Task: estimate the DFT-PBEsol result for CuAg3C4N4S4 (P1).
Answer: volume 16.9 Å3/atom

Task: estimate the DFT-PBEsol result for PbSrInSbO6 (#216).
Answer: volume 13.6 Å3/atom

In experiments on PtP2 (Pa-3), the volume is 15.40 Å³/atom (diffraction).
Q: What does PET-OMat-S (machine-learned potential) give for pyrite-type PtP2 (Pa-3)?
A: The volume is 15.8 Å3/atom.

Q: What does SevenNet-l3i5 (machine-learned potential) give for Y2C3N6 (#12) (uniaxial [010] strain of +2%)?
A: The volume is 13.2 Å3/atom.

Q: What does HSE12s give for Ba2TaO4 (#139) (uniaxial [001] strain of -1.6%)?
A: The volume is 15.6 Å3/atom.

Q: What does DFT-HSE06 give for Cd4S3Se (Pmn21)?
A: The volume is 26.4 Å3/atom.

Q: What does DFT-HSE06 give for MgCd4S4Te (#160)?
A: The volume is 26.7 Å3/atom.

Task: estimate the DFT-r2SCAN result for PbSn2HgSe4 (#10).
Answer: volume 26.9 Å3/atom